Simulation summary

Compound	Space group	Case	Method	Remark	Result	experiment
Zn₉Cd	#38	ε_biax = +1.5% in the (001) plane, all other strains zero	DFT-r2SCAN	doubtful: the k-mesh, or the interpolation on it, may be too coarse	density of states within about 0.2 eV of the Fermi level 0.240 states/eV per atom	-
GeSi2N4	Pm	-2% uniaxial strain along [010]	optB88-vdW	-	computed band gap 4.1 eV	-
cubic double perovskite AlSr₂SbO₆	-	+2.25% strain applied along the [110] axis	PW91	-	hole mass (harmonic mean over directions) 0.997 m_e	-
InSbSe₃	#160	-	MACE-MPA-0+D3(BJ) (machine-learned potential)	-	volume 26 Å³ per atom	-
MgZn3O4	Pc	-	PET-OMat-S+D3(BJ) (machine-learned potential)	-	energy relative to the Cc order -0.059 meV/atom	-
1T-hafnium disulfide	#164	-	GW (G₀W₀@PBEsol)	-	computed band gap 1.6 eV	band gap 1.96 eV (n-type)
Au₃KS₂	#12	-	DFT-r2SCAN	-	volume 26 Å³ per atom	-
NbTiO₄	#119	+3% strain applied along the [001] axis	DFT-PBEsol	-	mean transverse strain -0.840 %	-
Pt₂SnTaTe₈	#10	biaxial ε_∥ = +0.75%, (001) plane	r2SCAN+D3(BJ)	-	longest distance from Sn to its first shell of neighbours 2.968 Å; strain normal to the (001) plane -0.606 %	-
selenium	#152	-	PBE+D4+SOC	without LO-TO splitting	highest zone-center phonon 201 cm⁻¹	Se (trigonal selenium, P3121): highest zone-centre phonon 237 cm⁻¹ (single crystal, A1, Raman)
WMoSe4	P-6m2	-1% biaxial strain in the (0001) plane	rev-vdW-DF2	-	volume 20 Å³ per atom	-
delta-tantalum nitride	#225	-	DFT-PBE	-	volume 11 Å³ per atom	TaN (P6/mmm): volume 11.28 Å³/atom (diffraction)
Sc₂RhLi	#225	-	DFT (LDA)	-	density of states within about 0.2 eV of the Fermi level 0.629 states/eV per atom; mean Fermi velocity 4.041 10⁵ m/s	-
ZnMgO₂	#166	-	DFT (LDA)	without LO-TO splitting	highest zone-center phonon 553 cm⁻¹	-
sodium cobalt oxide	#164	-	GW (G₀W₀@PBE)	-	computed smallest direct gap 2.036 eV	-
MgK₂O₂	#71	with the lattice vectors of K₂PdO₂	HSE06@PBE	-	computed smallest direct gap 2.662 eV	-